Q: What does hybrid DFT (HSE06) give for Cd6S4SeTe (P3m1, No. 156)?
A: The calculated minimum vertical band gap is 0.774 eV.

Task: estimate the SCAN result for VGe2 (I4/mmm, No. 139) (remark: doubtful: it includes the strain energy of another functional's geometry).
Answer: formation energy per atom -0.20 eV/atom

Q: What does PET-OMAD-S (machine-learned potential) give for Si7C3 (Cm, No. 8)?
A: The lowest optical phonon frequency at Γ (imaginary shown as negative) is 118.3 cm-1.

Q: What does hybrid DFT (HSE06) give for Al2B4PAs5 (Cm, No. 8)?
A: The calculated minimum vertical band gap is 1.389 eV.

Q: What does PET-MAD-S 1.6+D3(BJ) (machine-learned potential) give for Hf4TiS5Se5 (P3m1, No. 156) (+2% biaxial (0001) strain at constant perpendicular cell length)?
A: The total energy per atom referenced to zero strain is 8.609 meV/atom and the ⟨σ∥⟩ (tension positive) is 2.837 GPa.

Task: estimate the TASK result for NaMnPO5 (P-1, No. 2) (shear strain of +4.5% between the [001] and [010] directions).
Answer: maximum spin magnetic moment on a single atom 2.895 μB

Task: estimate the AK13 result for Mg4CdHgSn2Se8 (Pm, No. 6).
Answer: conduction-band effective mass 0.48 m_0

Q: What does RPA@PBEsol give for Fe6BP2 (P-62m) (no spin) (remark: doubtful: it includes the strain energy of another functional's geometry)?
A: The ΔE relative to the FM-initialized calculation is 250.8 meV per Fe atom.

Task: estimate the mBEEF result for SrMg2P2O8 (R-3) (on the lattice of SrMg2As2O8).
Answer: calculated minimum vertical band gap 5.938 eV

Task: estimate the HSE06+D3 result for PF3 (Ama2).
Answer: mean atomic volume 18.2 Å3/atom

Q: What does HSE06+D3(BJ) give for perfluoronaphthalene (C10F8) (+1.6% strain applied along the [010] axis)?
A: The mean atomic volume is 12.8 Å3/atom.
Experimentally, unstrained C10F8 (P21/c) has a volume of 11.76 Å³/atom (100 K, diffraction).

Task: estimate the r2SCAN+D3(BJ) result for C8H8ClNO6 (P-1, No. 2) (pressurized to 4 GPa).
Answer: conduction-band effective mass 2.00 m_0

Task: estimate the r2SCAN+D3(BJ) result for Si4GeSSe9 (Cm, No. 8).
Answer: mean atomic volume 21.5 Å3/atom

Q: What does DFT (r2SCAN) give for GaAl3N4 (C2/m, No. 12)?
A: The mean atomic volume is 8.5 Å3/atom.

Q: What does DFT (PBEsol) give for MgZn4SSe4 (I-4m2, No. 119) (keeping the CdZn4SSe4 lattice)?
A: The conduction-band effective mass is 0.12 m_0.

Task: estimate the MACE-MPA-0 (machine-learned potential) result for Ni4FeAl5 (P4/mmm, No. 123).
Answer: formation energy per atom -0.60 eV/atom